Formula & Symmetry & System & Functional & Volume [Å³ per atom] & lab value \\
\hline
Fe2Co3Ni3 & Pmmm & - & PBEsol & 11 & - \\
rutile (TiO2) & - & -1.6% uniaxial strain along [001] & r2SCAN & 10 & unstrained TiO2 (P42/mnm): volume 10.41 Å³/atom (diffraction) \\